Simulation summary

Sn2CaS3 [P-3m1, #164] was studied in HSE06, where its calculated energy gap equals 0.98 eV.
Within HSE06, Cr2ScGe2 [I4/mmm, #139] ((001) biaxial strain, ε = -1%) is found to have a calculated energy gap of 0.00 eV.
Within PBEsol, beta-GaCo (at 5 GPa) is found to have a calculated energy gap of 0.00 eV.
RhMnHf2 [P4/mmm, #123] was studied in HSE12, where its calculated energy gap equals 0.00 eV.
GaInAl4P4As2 [Cm, #8] (+4.5% [001] uniaxial strain, lateral dimensions fixed) was studied in HSE06, where its calculated energy gap equals 2.03 eV.
Within r2SCAN, BaSbAs [P21/m] (+1% uniaxial strain along [001]) is found to have a calculated energy gap of 0.00 eV.
Within HSE06, AlNiTi6 [Pm-3, #200] ((001) biaxial strain, ε = +0.5%) is found to have a calculated energy gap of 0.00 eV.
Sn8PtNi7 [P-3m1, #164] (uniaxial strain ε = -2.25% along [1-100]) was studied in r²SCAN+SOC, where its calculated energy gap equals 0.00 eV.
Within N12-SX, Re2Nb2S5Te3 [P3m1, #156] is found to have a calculated energy gap of 0.00 eV.
InSbO2 [R-3m, #166] was studied in HSE06, where its calculated energy gap equals 0.00 eV.
Within r²SCAN+D3(BJ), C4H10N4Se2 [P-1, #2] (at 4 GPa) is found to have a calculated energy gap of 2.96 eV.
PbFe2Ca3O9 [P-3m1, #164] was studied in PBEsol+DMFT, where its calculated energy gap equals 0.00 eV.
carbon dioxide [Pa-3, #205] was studied in GW (G₀W₀@PBE), where its calculated energy gap equals 10.50 eV.
Within revTPSS, RuIn3 [P42/mnm] is found to have a calculated energy gap of 0.15 eV.
Within HSE06, lead orthostannate [I4/mmm, #139] (at 3 GPa) is found to have a calculated energy gap of 3.06 eV.
SnC2N2Se2 [P-1] was studied in LDA, where its calculated energy gap equals 2.02 eV.
Within GAM, ZrS2 [P63mc] is found to have a calculated energy gap of 1.16 eV. As measured, ZrS2 (P-3m1) has a band gap of 1.82 eV.
Within r2SCAN, K2Mg2SbBi [P2_1/m, #11] is found to have a calculated energy gap of 1.35 eV.
Within HSE12s, Na2MgZrSeS3 [P1] is found to have a calculated energy gap of 1.74 eV.
24R-SiC [R3m] was studied in HSE06, where its calculated energy gap equals 2.63 eV. Measurements on SiC (R3m) find a band gap of 2.73 eV (24-layer polytype, the lowest indirect exciton gap, at an unstated temperature).
Within HSE06+D3, ScHI2 [R3m, #160] ([1-100]–[0001] shear strain: +1.5%) is found to have a calculated energy gap of 2.92 eV.
Within HISS, Bi2PdBa [Cmcm, #63] is found to have a calculated energy gap of 0.00 eV.
Mg4HgSe2Te3 [R3m, #160] (uniaxial strain ε = +1.6% along [11-20]) was studied in GW (G₀W₀@r²SCAN), where its calculated energy gap equals 1.77 eV.
V2HgCdO6 [P1, #1] was studied in HSE12s, where its calculated energy gap equals 2.13 eV.
Within TASK, Nb3TeCl7 [P3m1, #156] is found to have a calculated energy gap of 1.14 eV.
Within PBEsol, Ti5CuNi2 [I4/mmm] is found to have a calculated energy gap of 0.00 eV.
Within HISS, NiSn2SrF8 [P2/m, #10] is found to have a calculated energy gap of 3.86 eV.
Pb7S5Se2 [R-3m, #166] (at 4 GPa) was studied in HSE06, where its calculated energy gap equals 0.56 eV.
Within LDA, Ga3AlPAs3 [Pmm2] is found to have a calculated energy gap of 0.84 eV.
Within PBEsol+DMFT, Bi2NiFeZr4 [Pm, #6] is found to have a calculated energy gap of 0.00 eV.
Within r²SCAN+rVV10, RuLaC2 [Amm2, #38] is found to have a calculated energy gap of 0.00 eV.
Within HSE06, Al3GaP2Sb2 [Amm2, #38] (uniaxial strain ε = -1% along [001]) is found to have a calculated energy gap of 1.13 eV.